First-principles data

Experiment gives EuB2O4 (Pbcn) a volume of 12.34 Å³/atom (diffraction). When EuB2O4 (europium(II) metaborate) in C2/c is calculated with r²SCAN, the volume per atom is 12.2 Å³ per atom.
We ran r²SCAN on Li2MgV3O8 in P4332 (remark: the magnetic order is undecided) and found that its max. atomic moment is 0.78 μ_B and its μ_0M_s is 0.25 T.
We ran GGA-PBE on intermetallic Tm4Rh7Sn6 in Im-3m and found that its volume per atom is 19.6 Å³ per atom.
When intermetallic TaRe2 in P6_3/mmc is calculated with r²SCAN, the volume per atom is 16.2 Å³ per atom.
When the sodium calcium chromium fluoride NaCaCrF6 in P312 is calculated with r2SCAN+U (remark: the magnetic order is undecided), the max. atomic moment is 2.42 μ_B, the μ_0M_s is 0.29 T and the energy change from FM to the most stable non-FM ordering is 0.0 meV per magnetic atom.
Experiment gives EuTa2O6 (Pmmm) a volume of 13.02 Å³/atom (diffraction). We ran GGA-PBE on the europium tantalum oxide EuTa2O6 in P4/mmm and found that its volume per atom is 14.0 Å³ per atom.
We ran r2SCAN+rVV10 on the potassium copper indium phosphide K2CuInP2 in Ibam and found that its first-step gravimetric O2 capacity is 3.6 %.
When NaSiON in Pca2_1 is calculated with r²SCAN, the magnetization M is 0.00 μB/atom.
When HgTe (mercury telluride) in F-43m is calculated with LDA, the magnetization M is 0.00 μB/atom.
When the palladium platinum iodide PdPtI4 in P-1 is calculated with optB86b-vdW, the computed energy band gap is 0.61 eV.
We ran r2SCAN, on the structure from HSEsol, of the electrons alone, at long wavelengths on CuPS in Cc and found that its index of refraction computed with r²SCAN is 3.288 and its r2SCAN birefringence is 0.068.
Measurements on MnO2 (P42/mnm) find an ordered moment of 2.34 μB (for Mn). When α-manganese dioxide is calculated with r2SCAN+rVV10, the max. atomic moment is 2.45 μ_B, the μ_0M_s is 0.00 T and the energy change from FM to the most stable non-FM ordering is -45 meV per magnetic atom.